Task: estimate the DFT-LDA result for ZrSSe (space group No. 5).
Answer: volume 23.0 Å3/atom

Task: estimate the GW (G0W0@PBEsol) result for ordered Sn$_{0.25}$Ge$_{0.75}$Se (space group No. 6).
Answer: theoretical minimum direct band gap 1.119 eV

Q: What does DFT (PBE) give for AlGaN2 (space group R-3m) (remark: doubtful)?
A: The harmonic average of the effective mass of holes over crystal directions is 0.907 m_e.

Q: What does DFT (PBE) give for HfSn$_{3}$O$_{8}$ (space group No. 3) (cell parameters taken from HfTi$_{3}$O$_{8}$)?
A: The wavenumber of the lowest-lying optical phonon at the Brillouin zone centre (negative if imaginary) is 70.25 1/cm, the relative permittivity ε$_{r}$ (electronic contribution, averaged over directions) is 4.358 and the long-wavelength index of refraction (isotropic average) is 2.087.

Q: What does rVV10 give for TiFeTe4 (space group P2/m)?
A: The min. Fe–1NN distance is 2.648 angstrom and the longest center-to-vertex distance in the Fe coordination polyhedron is 2.708 angstrom.

Task: estimate the DFT (PBEsol) result for ScGaAl$_{2}$N$_{4}$ (space group No. 111) (remark: without LO-TO splitting).
Answer: highest-frequency Γ mode without LO–TO splitting 699 1/cm

Q: What does rSCAN give for Li$_{6}$AsPO$_{8}$ (space group No. 195)?
A: The electron effective mass m* is 0.67 m_e.

Task: estimate the DFT-LDA result for Cd$_{2}$ZnS$_{3}$ (space group No. 119) (+3% axial strain in the [100] direction).
Answer: harmonic average of the effective mass of holes over crystal directions 0.321 m_e, strain energy 3.891 meV per atom and uniaxial stress (tension positive) 1.882 GPa

As measured, Si (Fd-3m) has a highest zone-centre phonon of 520 cm⁻¹ (diamond cubic, single crystal, micro-Raman).
Q: What does DFT (PBE) give for diamond cubic Si (space group Fd-3m) (remark: without LO-TO splitting)?
A: The highest-frequency Γ mode without LO–TO splitting is 502 1/cm.

Task: estimate the PBE+D3(BJ) result for VSnSe4 (space group P2/m) (+1.2% uniaxial strain along [001]).
Answer: unit-cell edge length a 5.661 angstrom, unit-cell edge length b 3.545 angstrom, unit cell dimension c 6.726 angstrom, calculated density 5.978 g/cm^3, avg. NN distance r$_{NN}$ 2.541 angstrom and min. V–1NN distance 2.488 angstrom

Q: What does DFT (PBE) give for YTi$_{3}$N$_{4}$ (space group No. 221)?
A: The calculated density is 5.493 g/cm^3, the avg. NN distance r$_{NN}$ is 2.217 angstrom, the unit-cell edge length a is 4.435 angstrom and the ⟨d⟩ from the Y site to its 6 NNs is 2.217 angstrom.

Task: estimate the PW91 result for ZnMnSe2 (space group R3m) (on the lattice of CdMnSe2).
Answer: magnetization M 1.25 μB/atom

Q: What does PBE+U give for CaV$_{3}$Rh$_{4}$O$_{12}$ (space group No. 204)?
A: The magnetization M is 0.30 μB/atom.

Q: What does WC give for HfZrSi$_{2}$O$_{8}$ (space group No. 119) (remark: doubtful: it includes the strain energy of another functional's geometry)?
A: The E$_{form}$ is -3.33 eV atom⁻¹.

Q: What does DFT (PBEsol) give for Cs$_{2}$Ge$_{2}$Cl$_{3}$Br$_{3}$ (space group No. 8) ((001)-plane biaxial strain: +2.4%)?
A: The electron effective mass m* is 0.12 m_e.

Task: estimate the DFT (PBE) result for Sc$_{6}$Lu$_{2}$CN (space group No. 225).
Answer: bulk modulus 77 GPa

Q: What does DFT (PBEsol) give for ordered Sc$_{0.25}$Al$_{0.75}$N (space group No. 221)?
A: The bulk modulus is 242 GPa.

Q: What does MACE-MPA-0 (machine-learned potential) give for TiCoCuAl (space group No. 99) (remark: doubtful: it relaxed to a cell whose proportions differ from the given one's by over 8%; without LO-TO splitting)?
A: The highest-frequency Γ mode without LO–TO splitting is 304 1/cm.

Q: What does DFT (PBEsol) give for ZrTaCl$_{6}$ (space group No. 225)?
A: The E$_{form}$ is -1.32 eV atom⁻¹.

Q: What does r2SCAN meta-GGA give for Pb2CuTeO6 (space group I4/m) (+1% biaxial strain in the (001) plane)?
A: The magnetization M is 0.10 μB/atom.

Q: What does SevenNet-l3i5 (machine-learned potential) give for GeSb$_{2}$S$_{4}$ (space group No. 119) (pressure: 2 GPa)?
A: The volume is 23.0 Å3/atom.

Task: estimate the DFT (PBE) result for BaSrSb4O12 (space group P2/m) (-1.5% biaxial strain in the (001) plane).
Answer: unit-cell edge length a 5.293 angstrom, unit-cell edge length b 9.171 angstrom, unit cell dimension c 5.755 angstrom, calculated density 5.373 g/cm^3, avg. NN distance r$_{NN}$ 2.081 angstrom and min. Ba–1NN distance 2.678 angstrom

Task: estimate the PET-MAD-S 1.6 (machine-learned potential) result for Al$_{6}$N$_{5}$P (space group No. 156) ((0001)-plane biaxial strain: -2%).
Answer: volume 11.3 Å3/atom

Q: What does DFT-LDA give for BaFCl (space group No. 216) (remark: doubtful)?
A: The static relative permittivity is 13.0.

Q: What does DFT (PBEsol) give for a 2D slab of germanium(II) selenide (ε$_{biax}$ = -1.5% in plane) (remark: without LO-TO splitting)?
A: The highest-frequency Γ mode without LO–TO splitting is 232 1/cm.

Q: What does r2SCAN meta-GGA give for Be$_{2}$Zn$_{3}$S$_{4}$Se (space group No. 160)?
A: The electron effective mass m* is 0.43 m_e.

Task: estimate the rev-vdW-DF2 result for Cl2P2VW (space group P-6m2, no. 187) (constrained to the WMoP2Cl2 lattice).
Answer: avg. NN distance r$_{NN}$ 2.487 angstrom and ⟨d⟩ from the V site to its 6 NNs 2.434 angstrom

Q: What does r2SCAN meta-GGA give for TaWC$_{2}$ (space group No. 123)?
A: The bulk modulus is 360 GPa.

Task: estimate the DFT-LDA result for CdZnS2 (space group P3m1) (+1% biaxial strain in the (0001) plane).
Answer: electron effective mass m* 0.12 m_e

Q: What does DFT (PBEsol) give for barium manganese arsenide (space group No. 139) (spin-restricted)?
A: The volume is 19.3 Å3/atom.

Task: estimate the HSE06 hybrid DFT result for a sheet of Sn2SSe.
Answer: theoretical minimum direct band gap 1.737 eV

In the lab, unstrained WO3 (Pm-3m) shows a = 3.772 Å (powder). In the lab, unstrained WO3 (monoclinic, P21/c) shows a density of 7.2 g/cm³.
Q: What does DFT (PBE) give for ReO3-type tungstic oxide (+2.4% axial strain in the [111] direction)?
A: The unit-cell edge length a is 3.836 angstrom, the calculated density is 6.823 g/cm^3, the avg. NN distance r$_{NN}$ is 1.918 angstrom, the min. W–1NN distance is 1.918 angstrom, the longest center-to-vertex distance in the W coordination polyhedron is 1.918 angstrom and the average strain perpendicular to the loading direction is -0.866 %.